Pt3TeS2Se3 (P3m1, #156) by r2SCAN+D3(BJ) => density of states within about 0.2 eV of the Fermi energy 0.140 states/eV per atom
NaLuBi2O6 (R3, #146) by DFT (r2SCAN) => lowest ω_opt(Γ) (< 0 if imaginary) 106.7 cm⁻¹
chalcopyrite copper indium selenide (I-42d, #122), +1.6% equibiaxial strain in (110) by hybrid DFT (HSE06) => atomic volume 25.3 Å³ per atom [experimental value: unstrained CuInSe2 (I-42d): volume 24.24 Å³/atom (diffraction)]
BaZnGa2Al (I-4m2), -1% uniaxial strain along [001] by DFT (r2SCAN) => lowest ω_opt(Γ) (< 0 if imaginary) 73.87 cm⁻¹
silver thioaluminate (AgAlS2) (R-3m, #166) by PET-MAD-S 1.6 (machine-learned potential) => atomic volume 19.7 Å³ per atom [experimental value: AgAlS2 (P3m1): volume 18.14 Å³/atom (diffraction)]
AlBN2 (R3m, #160) by HSE06+BSE => n at 589 nm including e–h interaction 2.271
Sr3SSe2 (P-3m1, #164) by DFT (r2SCAN) => mh* (harmonic average over directions) 0.530 m_e
TaSe2 (R-3m), -2.25% uniaxial strain along [11-20] by HSE06+D3(BJ) => calculated band gap Eg 0.00 eV [experimental value: unstrained TaSe2 (phase not stated): band gap 0 eV (a metal, no gap)]
LiCdInSe3 (Cm, #8), -1.2% equibiaxial strain in (001) by DFT-PBEsol (remark: without LO-TO splitting) => highest optical phonon frequency at Γ 386 cm⁻¹
ZrPtSTeSe2 (Cm, #8) by DFT (LDA) => density of states within about 0.4 eV of the Fermi energy 0.218 states/eV per atom
ordered Mg0.2Cd0.8S (I-4, #82) by DFT-PBEsol => Debye temperature from elastic constants 233.4 K
GeSi10C (P3m1, #156) by DFT (r2SCAN) => heat of formation 0.17 eV atom⁻¹
chalcopyrite ZnSiP2 (I-42d) by hybrid DFT (HSE06) => heat of formation -0.39 eV atom⁻¹ [experimental value: formation enthalpy -123.9 kJ/mol]
Be2CdZn2S5 (R3m), at 12 GPa by hybrid DFT (HSE06) => calculated min. direct gap 3.401 eV
CaZn2Ga4 (I4/mmm, #139) by rVV10 => calculated band gap Eg 0.00 eV
Ba2SrS3 (P-3m1) by GLLB-SC => CBM effective mass 0.47 m_e
TiMoC (P31m, #157) by DFT-PBEsol => calculated band gap Eg 0.00 eV
L12 FePd3, 7.5 GPa by r2SCAN+rVV10 => density of states within about 0.2 eV of the Fermi energy 0.594 states/eV per atom, average vF 3.996 10⁵ m/s, spin polarization around the Fermi energy -46.85 %, largest on-site spin moment 3.468 Bohr magnetons [experimental value: FePd3 (Cu3Au type, Pm-3m) at ambient pressure: ordered moment 2.86 μB (for Fe)]
NbNiPd (I4mm, #107) by DFT (r2SCAN) => density of states within about 0.2 eV of the Fermi energy 0.578 states/eV per atom, average vF 3.607 10⁵ m/s
ZnAl2SnP4 (I-42m, #121), at the lattice parameters of ZnAl2SnAs4 by PET-OMAD-S (machine-learned potential) => lowest ω_opt(Γ) (< 0 if imaginary) 95.01 cm⁻¹
Cd2Hg3Zn3S8 (P3m1) by DFT (r2SCAN) => mh* (harmonic average over directions) 0.357 m_e
Ni2In (Fd-3m, #227) by MACE-MPA-0 (machine-learned potential) => atomic volume 14.1 Å³ per atom [experimental value: Ni2In (P63/mmc): volume 12.97 Å³/atom (diffraction)]
HfZn3 (Pm-3m, #221) by MACE-MPA-0 (machine-learned potential) => heat of formation -0.21 eV atom⁻¹
Zr5Mo (C2/m, #12), +1.2% equibiaxial strain in (001) by DFT-PBEsol => density of states within about 0.2 eV of the Fermi energy 1.327 states/eV per atom, energy relative to the unstrained structure 3.112 meV atom⁻¹, average in-plane stress (σxx + σyy)/2 (tensile > 0) 1.946 GPa